Relaxed structures from a DFT study of Br on O's site in Y3Al5O12 (Ia-3d)

They can include metastable forms and reference structures, such as a clean host or a free molecule. Learned potentials proposed many of the starting structures, and made any amorphous part.

A periodic cell (Al20BrO47Y12, charge +2, net moment 1 μB), relaxed in DD-RSH-CAM with forces of up to 0.17 eV/Å left:
80
Lattice="6.0052 6.0052 -6.0052 6.0052 6.0052 6.0052 6.0052 -6.0052 -6.0052" pbc="T T T"
O 11.645 0.64 -10.254
Al 10.502 0.088 -9.069
O 13.24 2.411 -8.685
O 9.376 1.274 -8.401
Al 12.048 3.002 -7.54
O 8.393 3.674 -7.316
O 7.819 -0.332 -6.657
O 6.605 -4.249 -6.426
O 11.452 1.799 -6.375
O 12.589 4.252 -6.411
Al 11.961 -0.044 -6.247
Al 9.008 -1.487 -6.066
Y 9.021 1.496 -6.012
Y 14.981 4.519 -6.048
Al 17.973 5.977 -5.971
Al 9.012 4.554 -5.907
O 6.609 1.798 -5.668
O 10.244 -0.338 -5.499
O 13.785 6.399 -5.452
O 7.779 5.65 -5.363
O 8.419 -2.587 -4.822
O 14.536 2.718 -4.82
O 9.585 3.347 -4.821
Y 6.041 -3.013 -4.565
Al 5.976 2.977 -4.506
Y 11.896 3.229 -4.535
O 6.405 -0.589 -4.281
O 11.629 5.465 -4.236
O 8.663 1.187 -3.623
O 15.345 4.937 -3.641
O 9.375 7.228 -3.607
O 4.724 2.397 -3.365
O 7.199 3.546 -3.383
O 13.213 8.473 -3.354
Y 4.569 -0.013 -3.185
Al 15.062 3.26 -3.098
Al 8.984 -2.986 -3.032
Al 7.505 0.001 -3.045
Al 8.987 2.979 -3.005
Y 7.507 6.002 -3.047
Al 10.487 6.013 -3.007
Y 13.484 6.107 -3.037
Y 10.466 -0.029 -2.912
O 4.849 -2.44 -2.686
O 10.777 2.436 -2.667
O 13.241 3.596 -2.701
O 9.36 4.786 -2.464
O 8.623 -1.203 -2.416
O 2.768 0.576 -1.909
O 6.343 0.599 -1.858
O 5.605 5.4 -1.907
O 11.63 6.591 -1.812
Y 6.003 2.962 -1.535
Al 12.034 2.975 -1.55
Y 11.82 8.914 -1.476
O 3.533 3.343 -1.28
O 9.567 8.643 -1.252
O 8.397 2.631 -1.242
O 7.794 6.367 -0.699
O 10.201 0.348 -0.632
O 4.232 -0.359 -0.517
O 11.45 4.207 -0.416
Al 6.036 0.06 -0.052
Al 9.004 1.492 -0.059
Y 9.015 4.493 -0.062
Al 12.037 5.979 -0.055
Al 8.984 7.513 -0.03
Y 3.037 1.544 0.124
O 5.426 1.822 0.345
O 6.57 4.235 0.286
O 11.331 10.189 0.429
O 10.212 6.371 0.544
O 9.652 2.577 1.134
Al 6.005 3.05 1.479
Br 6.869 6.698 2.017
O 8.777 4.638 2.321
O 4.763 3.612 2.597
Al 9.131 2.931 2.867
Al 7.821 5.11 3.698
O 6.232 5.194 4.338

A periodic cell (Al20BrO47Y12, charge +1), relaxed in DD-RSH-CAM:
80
Lattice="6.0052 6.0052 -6.0052 6.0052 6.0052 6.0052 6.0052 -6.0052 -6.0052" pbc="T T T"
Al 11.978 -0.009 -11.956
O 11.634 0.619 -10.24
Al 10.476 0.018 -9.078
Al 9.056 2.983 -9.025
O 13.239 2.412 -8.672
O 9.366 1.226 -8.423
Al 12.042 3.004 -7.528
O 8.415 3.479 -7.232
O 7.789 -0.347 -6.627
O 6.575 -4.237 -6.39
O 11.412 1.798 -6.409
O 12.61 4.231 -6.382
Al 11.918 -0.059 -6.289
Al 8.994 -1.492 -6.045
Y 9.002 1.505 -6.018
Al 9.029 4.518 -5.954
Y 14.994 4.483 -5.968
O 6.596 1.792 -5.649
O 10.225 -0.345 -5.528
O 7.809 5.659 -5.418
O 13.785 6.378 -5.412
O 8.423 -2.613 -4.813
O 14.526 2.642 -4.804
O 9.587 3.358 -4.782
Y 6.019 -3.002 -4.53
Al 5.995 2.987 -4.5
Y 11.851 3.267 -4.52
O 6.381 -0.586 -4.246
Br 12.669 0.702 -4.156
O 11.635 5.472 -4.202
O 8.648 1.186 -3.6
O 15.334 4.821 -3.608
O 9.379 7.232 -3.601
O 4.79 2.387 -3.359
O 7.222 3.567 -3.379
O 13.207 8.452 -3.359
Y 4.556 0.016 -3.062
Y 7.52 6.007 -3.053
Al 8.999 -2.994 -3.019
Al 7.495 -0.006 -3.025
Al 8.986 2.986 -2.984
Al 15.014 3.017 -3.01
Al 10.494 6.035 -2.981
Y 13.502 6.044 -2.998
Y 10.411 -0.022 -2.84
O 4.838 -2.431 -2.663
O 13.199 3.574 -2.68
O 10.755 2.421 -2.627
O 8.609 -1.213 -2.401
O 9.374 4.794 -2.437
O 2.736 1.096 -2.213
O 5.618 5.37 -1.928
O 6.37 0.597 -1.814
O 11.637 6.608 -1.788
Y 6.01 2.963 -1.527
Al 12.006 2.979 -1.519
Y 11.944 8.972 -1.485
O 8.399 2.63 -1.214
O 3.578 3.375 -1.239
O 9.601 8.652 -1.237
O 7.797 6.366 -0.717
O 10.188 0.353 -0.581
O 4.252 -0.391 -0.531
O 11.427 4.208 -0.387
Al 6.018 0.039 -0.023
Y 3.065 1.526 0.033
Al 8.985 1.503 0.003
Y 9.008 4.5 -0.038
Al 12.011 5.993 -0.023
Al 9.007 7.5 -0.044
O 6.574 4.228 0.289
O 5.426 1.817 0.357
O 11.377 10.209 0.42
O 10.201 6.349 0.563
O 9.596 2.637 1.19
Al 6.005 3.048 1.49
O 8.733 4.732 2.473
O 4.784 3.638 2.624
Al 7.784 5.66 3.574
O 6.306 5.305 4.347

A periodic cell (Al20BrO47Y12, net moment 1 μB), relaxed in DD-RSH-CAM with forces of up to 0.21 eV/Å left:
80
Lattice="6.0052 6.0052 -6.0052 6.0052 6.0052 6.0052 6.0052 -6.0052 -6.0052" pbc="T T T"
Al 11.994 0.007 -11.938
O 11.646 0.641 -10.227
Al 10.483 0.022 -9.078
O 13.228 2.388 -8.681
O 9.376 1.237 -8.423
Al 12.047 3.008 -7.531
O 8.445 3.51 -7.242
O 7.784 -0.343 -6.637
O 6.602 -4.222 -6.382
O 11.427 1.794 -6.417
O 12.598 4.233 -6.388
Al 11.914 -0.064 -6.289
Al 8.986 -1.494 -6.063
Y 15.071 4.489 -6.052
Y 9.011 1.498 -6.001
Al 9.044 4.527 -5.946
O 6.595 1.805 -5.651
O 10.224 -0.358 -5.584
O 7.826 5.663 -5.388
O 13.786 6.385 -5.418
O 8.408 -2.613 -4.828
O 14.523 2.645 -4.804
O 9.594 3.358 -4.783
Y 6.023 -2.995 -4.535
Al 6.017 2.987 -4.488
Y 11.879 3.256 -4.513
O 6.375 -0.573 -4.264
O 11.638 5.471 -4.198
Br 12.636 0.667 -4.126
O 8.659 1.177 -3.586
O 15.34 4.83 -3.594
O 9.381 7.226 -3.618
O 4.797 2.393 -3.361
O 7.242 3.553 -3.366
O 13.209 8.464 -3.362
Y 4.562 0.028 -3.075
Y 7.527 6.006 -3.051
Al 3.05 -3.016 -3.015
Al 8.984 -3.007 -3.026
Al 7.489 0.001 -3.041
Al 9.009 2.969 -2.978
Al 15.022 3.048 -3.029
Al 10.495 6.035 -2.98
Y 13.501 6.064 -3.01
Y 10.428 -0.123 -2.754
O 4.848 -2.421 -2.668
O 13.215 3.575 -2.673
O 10.763 2.463 -2.612
O 8.535 -1.248 -2.423
O 9.37 4.803 -2.427
O 2.757 1.082 -2.21
O 5.63 5.365 -1.938
O 6.367 0.603 -1.822
O 11.633 6.604 -1.791
Y 6.021 2.961 -1.527
Al 12.017 2.986 -1.515
Y 11.857 9.055 -1.478
O 9.561 8.579 -1.256
O 8.402 2.632 -1.204
O 3.58 3.368 -1.247
O 7.784 6.347 -0.698
O 4.262 -0.381 -0.523
O 10.219 0.416 -0.537
O 11.431 4.214 -0.383
Al 6.03 0.028 -0.026
Y 3.066 1.526 0.028
Al 8.984 1.514 0.02
Y 9.015 4.5 -0.038
Al 12.011 6.011 -0.037
Al 8.981 7.486 -0.028
O 5.435 1.809 0.348
O 6.575 4.218 0.284
O 11.405 10.239 0.486
O 10.198 6.354 0.567
O 9.595 2.647 1.201
Al 6.01 3.037 1.482
O 8.75 4.733 2.448
O 4.759 3.612 2.573
Al 7.82 5.644 3.575
O 6.366 5.324 4.388

A periodic cell (Al20BrO47Y12, charge -1), relaxed in DD-RSH-CAM with forces of up to 0.26 eV/Å left:
80
Lattice="6.0052 6.0052 -6.0052 6.0052 6.0052 6.0052 6.0052 -6.0052 -6.0052" pbc="T T T"
O 11.613 0.636 -10.248
Al 10.492 0.002 -9.079
O 13.232 2.41 -8.674
O 9.381 1.188 -8.448
Al 12.051 3.002 -7.518
O 8.342 3.207 -7.226
O 7.79 -0.366 -6.582
O 6.59 -4.26 -6.431
O 11.408 1.802 -6.405
O 12.665 4.214 -6.383
Al 11.934 -0.041 -6.253
Al 8.937 4.616 -6.2
Al 9.007 -1.514 -6.018
Al 5.989 -0.02 -5.988
Y 8.992 1.516 -5.972
Y 15.014 4.481 -5.991
Al 5.995 5.961 -5.948
O 6.577 1.762 -5.609
O 10.236 -0.362 -5.492
O 13.827 6.374 -5.402
O 7.74 5.605 -5.228
O 9.547 3.426 -4.856
O 8.402 -2.652 -4.823
O 14.56 2.674 -4.842
Y 6.011 -3.024 -4.53
Al 6.024 2.988 -4.487
Y 11.788 3.29 -4.541
O 6.352 -0.61 -4.206
O 11.7 5.492 -4.154
Br 12.688 0.727 -4.102
O 8.65 1.198 -3.598
O 15.359 4.803 -3.613
O 9.4 7.235 -3.594
O 4.841 2.416 -3.352
O 13.192 8.404 -3.395
O 7.234 3.563 -3.346
Y 7.536 6.002 -3.056
Al 7.496 0 -3.028
Al 8.988 3.027 -3.004
Al 10.51 6.042 -2.979
Al 15.014 8.964 -3.011
Y 4.506 -0.037 -2.929
Y 10.448 -0.045 -2.866
Y 13.526 6.004 -2.94
O 13.186 3.615 -2.689
O 4.816 -2.434 -2.625
O 10.743 2.452 -2.642
O 8.62 -1.217 -2.432
O 2.778 1.305 -2.416
O 9.392 4.806 -2.432
O 5.631 5.388 -1.908
O 6.409 0.604 -1.797
O 11.643 6.594 -1.759
Y 6.004 2.97 -1.523
Al 12.009 2.986 -1.536
Y 11.985 8.959 -1.489
O 9.605 8.643 -1.254
O 8.417 2.65 -1.195
O 3.606 3.397 -1.227
O 7.8 6.376 -0.689
O 10.196 0.36 -0.591
O 4.412 -0.376 -0.403
O 11.437 4.186 -0.37
Y 3.025 1.429 -0.087
Al 6.084 0.075 0.021
Al 9.007 1.509 0
Y 8.976 4.508 0.048
Al 9.022 7.501 -0.041
O 6.578 4.248 0.296
O 5.468 1.837 0.351
O 11.384 10.193 0.428
O 10.198 6.34 0.566
O 9.615 2.621 1.204
Al 6.01 3.056 1.483
O 8.667 4.701 2.417
O 4.783 3.625 2.608
Al 3.005 2.99 2.959
Al 9.041 9.012 2.964
Al 7.889 5.695 3.752
O 6.244 5.271 4.319

A periodic cell (Al20BrO47Y12, net moment 1 μB), relaxed in DD-RSH-CAM with forces of up to 0.11 eV/Å left:
80
Lattice="6.0052 6.0052 -6.0052 6.0052 6.0052 6.0052 6.0052 -6.0052 -6.0052" pbc="T T T"
Al 11.993 0.002 -11.939
O 11.646 0.639 -10.23
Al 10.481 0.016 -9.084
Al 9.047 2.989 -9.01
O 13.226 2.385 -8.68
O 9.374 1.228 -8.432
Al 12.041 3.005 -7.534
O 8.45 3.464 -7.227
O 7.782 -0.346 -6.633
O 6.604 -4.224 -6.385
O 11.421 1.794 -6.418
O 12.586 4.235 -6.392
Al 11.909 -0.067 -6.298
Al 8.986 -1.496 -6.061
Y 15.065 4.484 -6.05
Y 9.001 1.502 -6.003
Al 9.037 4.517 -5.956
O 10.221 -0.359 -5.584
O 6.588 1.797 -5.65
O 7.824 5.658 -5.393
O 13.784 6.382 -5.422
O 8.407 -2.615 -4.826
O 14.51 2.642 -4.809
O 9.599 3.362 -4.781
Y 6.018 -2.997 -4.532
Al 6.015 2.984 -4.492
Y 11.882 3.259 -4.516
O 6.372 -0.573 -4.261
O 11.631 5.472 -4.208
Br 12.611 0.683 -4.14
O 8.657 1.177 -3.593
O 15.338 4.823 -3.597
O 9.376 7.223 -3.622
O 4.796 2.391 -3.365
O 7.241 3.552 -3.369
O 13.207 8.462 -3.365
Y 4.562 0.022 -3.071
Y 7.524 6.001 -3.055
Al 8.983 -3.01 -3.026
Al 7.492 -0.001 -3.043
Al 9.009 2.969 -2.981
Al 15.017 3.032 -3.026
Al 10.492 6.034 -2.984
Y 13.502 6.061 -3.01
O 4.844 -2.422 -2.67
Y 10.42 -0.13 -2.75
O 13.208 3.581 -2.672
O 10.763 2.463 -2.613
O 8.532 -1.253 -2.42
O 9.368 4.802 -2.428
O 2.75 1.121 -2.238
O 5.628 5.358 -1.943
O 6.368 0.601 -1.825
O 11.631 6.596 -1.794
Y 6.015 2.958 -1.532
Al 12.013 2.987 -1.514
Y 11.868 9.045 -1.48
O 9.564 8.578 -1.258
O 8.401 2.631 -1.206
O 3.582 3.369 -1.244
O 7.777 6.346 -0.7
O 4.246 -0.381 -0.545
O 10.218 0.417 -0.534
O 11.425 4.211 -0.38
Al 6.025 0.028 -0.032
Y 3.062 1.527 0.027
Al 8.982 1.515 0.022
Y 9.01 4.498 -0.039
Al 12.007 6.009 -0.037
Al 8.978 7.486 -0.031
O 5.431 1.805 0.344
O 6.573 4.217 0.283
O 11.403 10.236 0.478
O 10.19 6.348 0.565
O 9.588 2.654 1.204
Al 6.008 3.032 1.479
O 8.739 4.742 2.471
O 4.76 3.606 2.573
Al 7.801 5.695 3.55
O 6.375 5.324 4.386
